First-principles data

Task: estimate the HSE06 result for In₃AlN₃As (Cm).
Answer: calculated band gap E_g 0.00 eV

Q: What does PBEsol give for TiNbSi (P4/nmm)?
A: The calculated band gap E_g is 0.00 eV.

Q: What does HSE06 give for Pb₂Nb₂O₇ (Cmc2₁)?
A: The calculated band gap E_g is 3.82 eV.

Q: What does HSE06 give for Ga3NP2 (P63mc)?
A: The calculated band gap E_g is 0.00 eV.

Q: What does SOGGA give for Zn₅SSe₄ (I-4m2)?
A: The calculated band gap E_g is 1.39 eV.
In experiments on ZnS0.2Se0.8 (P63mc), the band gap is 2.84 eV (nanostructure, UV-vis absorption edge).

Task: estimate the N12 result for ferroelectric lithium niobate (R3c) ((11-20) biaxial strain, ε = +0.5%).
Answer: calculated band gap E_g 3.65 eV
In experiments on unstrained LiNbO3 (R3c), the optical gap is 3.78 eV.

Task: estimate the HSE06 result for ScInGa2N4 (R-3m).
Answer: calculated band gap E_g 2.60 eV

Task: estimate the HSE06 result for InBN₂ (P-4m2) (under 4.5 GPa pressure).
Answer: calculated band gap E_g 2.07 eV